According to PET-OMat-S (machine-learned potential), Fe₂Ba₂OS₂F₂ (I4/mmm) (uniaxial strain ∥ [001]: -1.2%) has a V/N of 18.9 Å³ per atom. In the lab, unstrained Fe2Ba2OS2F2 (I4/mmm) shows a volume of 18.03 Å³/atom (diffraction).